DFT results

SnHgSe2 (Cm), sheet, 3 layers
functional: PBE+D3(BJ)
calculated smallest direct gap: 0.886 eV

ordered Cd<sub>0.5</sub>Zn<sub>0.5</sub>O (R3m, rhombohedral), (11-20) surface plane, 6.9-Å-thick slab
functional: DFT-HSE06
calculated smallest direct gap: 2.203 eV

fergusonite yttrium niobate (C2/c, monoclinic)
functional: HSE06@PBE
calculated smallest direct gap: 5.804 eV
experiment: band gap 4.56 eV (monoclinic fergusonite, powder, 300 K, diffuse reflectance)

SnSSe (C2/m, monoclinic), free-standing 2D crystal, thickness of 3 layers
functional: r2SCAN+D3(BJ)
calculated smallest direct gap: 1.393 eV

clinopyroxene magnesium metagermanate (C2/c, monoclinic)
functional: DFT-HSE06
calculated smallest direct gap: 4.458 eV
experiment: MgGeO3 (Pbca): optical gap 5.68 eV (polycrystal, 295 K, diffuse reflectance)

Sb<sub>6</sub>SSe<sub>4</sub>Te<sub>4</sub> (Cm, monoclinic), free-standing 2D crystal, thickness of 2 layers
functional: rVV10
calculated smallest direct gap: 0.427 eV

titanium orthosilicate (I4<sub>1</sub>md, tetragonal)
functional: revPBE
calculated smallest direct gap: 1.544 eV

wurtzite AlP (P63mc), (11-20) surface, 11.7 Å film
functional: DFT-HSE06
calculated smallest direct gap: 2.603 eV
experiment: bulk AlP (zincblende, F-43m): smallest direct gap 3.62 eV (300 K, excitonic gap, photoluminescence)

Li<sub>2</sub>Bi<sub>2</sub>Se<sub>3</sub>S (Imm2, orthorhombic), (1 0 0) surface plane, 11.2-Å-thick slab
functional: RPBE
calculated smallest direct gap: 0.839 eV

indium sulfide (R-3m, rhombohedral), free-standing 2D crystal, 1 ML
functional: DFT-HSE06
calculated smallest direct gap: 2.110 eV
experiment: bulk In2S3 (β, I41/amd): smallest direct gap 2.03 eV (300 K, optical)

corundum-type indium oxide (R-3c, rhombohedral)
functional: DFT-PBEsol
calculated smallest direct gap: 0.994 eV
experiment: In2O3 (cubic, Ia-3): band gap 2.8 eV (direct)

TaVO<sub>5</sub> (P2<sub>1</sub>/m, monoclinic), (0 1 0) surface plane, 7.5-Å-thick slab
functional: r2SCANh
calculated smallest direct gap: 2.965 eV

ordered Ba<sub>0.5</sub>Ca<sub>0.5</sub>F<sub>2</sub> (R-3m, rhombohedral), (11-20) surface plane, 8.4-Å-thick slab
functional: HSE06@PBE
calculated smallest direct gap: 7.498 eV

Al<sub>3</sub>PAsSb (Cm, monoclinic), (0 1 0) surface plane, 4.1-Å-thick slab
functional: HSE06@PBE
calculated smallest direct gap: 2.631 eV

ordered Sc<sub>0.6</sub>In<sub>0.4</sub>N (C2/m, monoclinic)
functional: DFT-PBEsol
calculated smallest direct gap: 1.333 eV

SrCaPCl (P4/mmm, tetragonal), (1 1 0) surface plane, 15.2-Å-thick slab
functional: DFT-HSE06
calculated smallest direct gap: 1.384 eV